Computed values

| formula | space group | system | method | remark | result | measured |
|---|---|---|---|---|---|---|
| orthorhombic ordered InP0.8As0.2 | Imm2, #44 | -1.5% uniaxial strain parallel to [010] | PBE | - | ΔE vs. the undeformed cell 1.589 meV atom⁻¹; applied uniaxial stress (σ > 0 for tension) -1.247 GPa | - |
| HfO2 | P42/nmc | -0.8% uniaxial strain along [100] | PBEsol | without LO-TO splitting | top zone-centre optical mode 668 cm⁻¹ | unstrained HfO2 (P21/c): highest zone-centre phonon = 773 cm⁻¹ (Raman scattering) |
| orthorhombic ordered Hg0.25Zn0.75Se0.5Te0.5 | Pmm2, #25 | +0.5% uniaxial strain parallel to [100] | Stillinger-Weber (force field) | - | lowest optical phonon frequency at Γ (imaginary shown as negative) 51.92 cm⁻¹ | - |
| Pd9In2Sn | P-3m1 | - | SCAN | doubtful | N(E) within ~0.4 eV of EF 0.560 states/eV per atom | - |
| fluorite-type CoSi2 | Fm-3m, #225 | - | LDA | - | N(E) within ~0.2 eV of EF 0.332 states/eV per atom; ⟨vF⟩ 7.676 10⁵ m/s | - |
| rhombohedral ordered Mg0.5Hg0.5Se | R3m, #160 | (0001) biaxial strain, ε = +1.6% | PBE | - | lowest optical phonon frequency at Γ (imaginary shown as negative) 33.59 cm⁻¹ | - |
| orthorhombic ordered Cd0.25Hg0.75S0.25Te0.75 | Pmm2, #25 | +2.25% uniaxial strain parallel to [100] | r2SCAN | without LO-TO splitting | top zone-centre optical mode 229 cm⁻¹ | - |
| 2H-AgCoO2 | P63/mmc, #194 | (0001) biaxial strain, ε = +2.25% | r2SCAN | - | calculated Eg 1.12 eV | - |
| Zr3TaC4 | Pm-3m | - | r2SCAN | - | heat of formation -0.99 eV per atom | - |
| hexagonal strontium titanium oxide (SrTiO3) | P63/mmc, #194 | (0001) biaxial strain, ε = +3.6% | PBE | - | average electron effective mass 0.63 m_0 | SrTiO3 (Pm-3m): electron mass = 1.8 mₑ (roughly, a density-of-states mass, at light doping, below 9 K, from the electronic specific heat, on Nb-doped single crystals) |
| rhombohedral yttrium scandium gallium nitride (Y3Sc3GaN7) | R3m, #160 | - | PET-OMat-S (machine-learned potential) | - | heat of formation -1.56 eV per atom | - |
| trigonal BaBrI | P3m1, #156 | - | GW (G0W0 from LDA) | - | calculated direct band gap 5.720 eV | BaBrI (Pnma): optical gap = 5.35 eV (exciton peak in VUV luminescence excitation spectrum) |
| tetragonal ordered Zr0.5Hf0.5O2 | I-4m2, #119 | (001) biaxial strain, ε = +1.5% | HSE06@PBE | - | calculated Eg 5.86 eV | - |
| NaGaOTe | R3m | at 2 GPa | LDA | - | cell length a 3.313 Å; cell length c 21.03 Å; ρ_calc 5.889 g/cm^3; mean nearest-neighbour (NN) spacing 2.384 Å; average distance from the Na site to its 12 nearest neighbors 2.968 Å | - |
| Al4PAs2Sb | P3m1 | - | LDA | without LO-TO splitting | top zone-centre optical mode 427 cm⁻¹ | - |
| orthorhombic AsGaIn2Sb2 | Pmn21, #31 | - | PBEsol+D3(BJ) | doubtful: it includes the strain energy of another functional's geometry | heat of formation -0.05 eV per atom | - |